DFT results

We ran DFT (LDA) on a sheet of MoReSe3S (+1.2% uniaxial strain along a shortest lattice vector) and found that its density of electronic states g(E) within roughly 0.2 eV on either side of the Fermi level is 0.505 states/eV per atom.
We ran MACE-MPA-0 (machine-learned potential) on H2TiTeO6 (R-3, #148) and found that its lowest ω_opt(Γ) (< 0 if imaginary) is -1340 cm-1.
Experiment gives BaSnO3 (Pm-3m) a shear modulus of 99.9 GPa (cubic, ceramic), a Young's modulus of 244 GPa (cubic, ceramic) and a Poisson's ratio of 0.22 (cubic, ceramic, 298 K, about 95% dense, derived from measured E and G). When cubic barium metastannate is calculated with PET-OMAD-S (machine-learned potential), the Hill-averaged shear modulus GH is 94.56 GPa, the E_VRH is 233.2 GPa, the C11 is 275.6 GPa, the C12 is 80.78 GPa, the C44 is 92.69 GPa and the Poisson's ratio from the Hill-averaged bulk and shear moduli is 0.233.
When AlSb (F-43m) is measured, the volume is 28.86 Å³/atom (diffraction). When wurtzite AlSb (P63mc) is calculated with DFT (LDA), the atomic volume is 28.3 A^3/atom.